DFT results

Experiment gives unstrained WS2 (R3m) a volume of 17.74 Å³/atom (diffraction).
Task: estimate the PBEsol+D3(BJ) result for 3R-WS2 in R3m (-0.75% biaxial strain in the (0001) plane).
Answer: volume per atom 16 Å³/atom

Task: estimate the DFT (PBE) result for orthorhombic NiPtCoRu in Pmmm, No. 47 (at the lattice parameters of FeCoPtNi).
Answer: DOS within ~0.2 eV of EF 1.520 states/eV per atom, spin polarization near the Fermi level -10.65 % and maximum spin magnetic moment on a single atom 1.264 μ_B

Task: estimate the DFT (PBE) result for a sheet of Sb2SeTe2 (+0.5% biaxial strain in its plane).
Answer: theoretical direct gap Eg,dir 0.905 eV

Experimentally, PbS (rocksalt, Fm-3m) at ambient pressure has a smallest direct gap of 0.41 eV (300 K, direct).
Q: What does DFT (PBE) give for galena (lead sulfide) (at p = 3 GPa)?
A: The theoretical direct gap Eg,dir is 0.264 eV.

Task: estimate the AM05 result for cubic GaFe3N in Pm-3m, No. 221 (remark: doubtful: a missing or small moment may come from starting with too little spin, or none).
Answer: volume per atom 10 Å³/atom

Task: estimate the CHGNet 0.3.0 (machine-learned potential) result for rhombohedral Co3Ru4 in R3, No. 146 (at p = 10 GPa).
Answer: volume per atom 12 Å³/atom

Task: estimate the PET-OMAD-S (machine-learned potential) result for orthorhombic W3Ta in Cmmm, No. 65.
Answer: lowest q = 0 optical phonon frequency ν_opt (minus sign if imaginary) 87.47 cm⁻¹

Q: What does PBE+D3 give for hexagonal Hg3PAs in P-6m2, No. 187?
A: The DOS within ~0.2 eV of EF is 0.303 states/eV per atom.

Task: estimate the DFT (PBEsol) result for tetragonal tungsten trioxide in P4/nmm, No. 129.
Answer: G_Hill 97.46 GPa, VRH-averaged elastic modulus E 246.5 GPa, structural energy difference relative to the P-421m form 4.56 meV atom⁻¹, Hill-averaged Poisson ratio 0.265 and longitudinal sound velocity vl (polycrystalline) 6.628 km/s

Q: What does DFT (r2SCAN) give for tetragonal ZnLiCsF4 in P4/mmm, No. 123 (at p = 8 GPa)?
A: The relative volume variation is -13.56 %.

Task: estimate the hybrid DFT (HSE06) result for rhombohedral MgAlInO4 in R3m, No. 160.
Answer: theoretical direct gap Eg,dir 4.502 eV

Task: estimate the SevenNet-0 (machine-learned potential) result for tetragonal CdAu6Li in P4/mmm, No. 123.
Answer: volume per atom 18 Å³/atom